First-principles data

1. perovskite LiNiH3: DFT (PBE) formation enthalpy -0.2 eV atom⁻¹
2. pyroxene NaGe2VO6: r2SCAN+U theoretical density 4.52 g/cm3, formation energy ΔE_cp relative to the most competing phases -36 meV per atom
3. Li2EuSb2 (No. 129): DFT (PBE) volume per atom 24 Å3/atom
4. Co2FeO4 (No. 166): r2SCAN meta-GGA formation enthalpy -1.4 eV atom⁻¹
5. LiZnN (F-43m): r2SCAN+rVV10 rigidity modulus 97 GPa, Young modulus 234 GPa
6. TaSeS (No. 156): r2SCAN+rVV10 theoretical density 7.79 g/cm3, formation energy ΔE_cp relative to the most competing phases 29 meV per atom, E_coh 5.75 eV atom⁻¹, D(E_F) 0.52 per eV per atom
7. V2Si2O9 (P-3m1): DFT (PBE) theoretical density 2.16 g/cm3, E_coh 6.20 eV atom⁻¹
8. Tl2TeO6 (P312): r2SCAN meta-GGA total magnetic moment per atom 0.0 μB per atom
9. Rb2InGaH4 (No. 51): r2SCAN meta-GGA theoretical density 3.41 g/cm3, formation energy ΔE_cp relative to the most competing phases 14 meV per atom, E_coh 2.27 eV atom⁻¹
10. PH3 (No. 62): r2SCAN+D4 computed smallest direct band-gap energy E_g,dir 4.57 eV
11. ZnTaO3F (P21): r2SCAN+rVV10 formation enthalpy -2.8 eV atom⁻¹
12. SrCaO2 (No. 166): G0W0 with the Bethe-Salpeter equation (from r2SCAN) (remark: estimated for the indirect exciton, with the direct one at 5.61 eV) computed optical energy gap from BSE on top of G0W0 5.34 eV
13. Ra2SrMoO6 (No. 148): r2SCAN meta-GGA computed electronic band gap 2.6 eV
14. LaRh (Cmcm): r2SCAN meta-GGA volume per atom 24 Å3/atom
15. CaBi3 (Fm-3m): r2SCAN meta-GGA formation enthalpy -0.2 eV atom⁻¹
16. RbCaH3 (No. 221): DFT (PBE) volume per atom 19 Å3/atom; vs experiment: volume 18.80 Å³/atom (diffraction)